Computed values

1. Au-Co-Sn compound Au$_{2}$CoSn (P$\bar{6}$m2): GGA-PBE (remark: not the ground state) mean density of states in a window of roughly ±0.2 eV centred on E$_{F}$ 1.001 states/eV per atom, average Fermi velocity 2.831 10⁵ m/s, spin polarisation near the Fermi level -64.69 %, largest single-site spin moment (m$_{max}$) 1.924 μ_B
2. NdLaCo10 (Pmmm), -1.5% biaxial strain in the (100) plane: GGA-PBE mean atomic volume 14.0 Å3/atom
3. lithium tantalum sulfide LiTaS$_{3}$ (R3c): vdW-DF-cx (remark: doubtful: it includes the strain energy of another functional's geometry) formation energy from the elements -1.15 eV per atom
4. magnesium manganese zinc nitride MgMnZnN$_{3}$ (Cc), +2.4% biaxial strain parallel to (100), zero out-of-plane strain: GGA-PBE net magnetic moment μ 0.33 Bohr magnetons per atom
5. aluminum scandium oxide AlScO$_{3}$ (P3m1): GGA-PBEsol lowest q = 0 optical phonon frequency ν$_{opt}$ (minus sign if imaginary) 131.8 cm-1
6. niobium vanadium oxide Nb$_{3}$VO$_{8}$ (Cmmm), uniaxial [010] strain of -3%: SevenNet-0 (machine-learned potential) (remark: not the ground state) strain energy E$_{s}$ 7.628 meV/atom, uniaxial stress (+ tensile, − compressive) -6.918 GPa
7. ordered Sn$_{0.1}$Ge$_{0.9}$ (Imm2), under biaxial strain of -1% in the (100) plane: GGA-PBE mean density of states in a window of roughly ±0.2 eV centred on E$_{F}$ 0.033 states/eV per atom, strain energy E$_{s}$ 2.076 meV/atom, half-trace of the in-plane stress tensor (compression negative) -1.306 GPa
8. Ta$_{2}$O$_{5}$ (tantala) (Pmmn), under biaxial strain of +0.75% in the (100) plane: SevenNet-0+D3(BJ) (machine-learned potential) mean atomic volume 14.1 Å3/atom [lab value: unstrained Ta2O5 (Pmmm): volume 12.73 Å³/atom (diffraction)]
9. NbSSe (R3m): PBE+D3(BJ) mean atomic volume 19.7 Å3/atom
10. ordered GeS$_{0.4}$Se$_{0.6}$ (R$\bar{3}$m): PET-OMat-S (machine-learned potential) (remark: without LO-TO splitting) highest Γ-point phonon frequency 240 cm-1
11. GeMgO$_{4}$Zn (I2$_{1}$2$_{1}$2$_{1}$): rigid-ion Morse (force field) lowest q = 0 optical phonon frequency ν$_{opt}$ (minus sign if imaginary) 105.9 cm-1
12. ordered SnS$_{0.6}$Se$_{0.4}$ (R$\bar{3}$m): MACE-MPA-0 (machine-learned potential) formation energy from the elements -0.41 eV per atom